chalcopyrite CuGaS₂; B3LYP; calculated band-gap energy: 2.25 eV [measured: band gap 2.5 eV (10 K, free-exciton photoluminescence)]
ZrSeTe, nanosheet; r2SCAN; mean density of states in a window of roughly ±0.2 eV centred on EF: 0.182 states/eV per atom
InS, sheet, two layers, parallel, S over In; PBE+D3(BJ); ionization potential (IP): 6.09 eV
Cs₂Ta₂Se₃S₃ (P3m1, No. 156), 1 + 1 superlattice; r2SCAN; atomic volume: 30.4 Å³/atom
TaNbCN (P321, No. 150), 1 + 1 superlattice; LDA+SOC; mean density of states in a window of roughly ±0.4 eV centred on EF: 0.385 states/eV per atom
InGaO₃ II; LDA; calculated band-gap energy: 1.71 eV [measured: InGaO3 (β-Ga2O3 type, C2/m): band gap 3.3 eV (approximate)]
Ta₂Mo (Fmmm, No. 69); RPBE (remark: doubtful: it includes the strain energy of another functional's geometry); heat of formation: -0.06 eV atom⁻¹
HfZrSnSiO₈ (I-4m2, No. 119), 1 + 1 superlattice; r2SCAN; atomic volume: 12.0 Å³/atom
In₂AlGaO₆ (R3, No. 146), 1 + 1 superlattice; PBE; arithmetic mean of the Voigt and Reuss shear moduli: 79.14 GPa; E_VRH: 204.2 GPa; highest Gamma-point phonon wavenumber of the calculated cell: 629.1 cm-1; νH: 0.290; speed of sound (longitudinal, polycrystalline): 6.492 km s⁻¹; polycrystalline transverse sound velocity: 3.529 km s⁻¹
TaS₂, nanosheet, two layers, turned 180°, S over Ta; LDA; mean density of states in a window of roughly ±0.2 eV centred on EF: 0.756 states/eV per atom
KSnSb (P6₃mc, No. 186); PET-OMAD-S (machine-learned potential); heat of formation: -0.34 eV atom⁻¹
LiGaSe₂ (P-3m1, No. 164); PBEsol; hole effective mass (harmonic mean over directions): 0.397 mₑ; highest Gamma-point phonon wavenumber of the calculated cell: 324.9 cm-1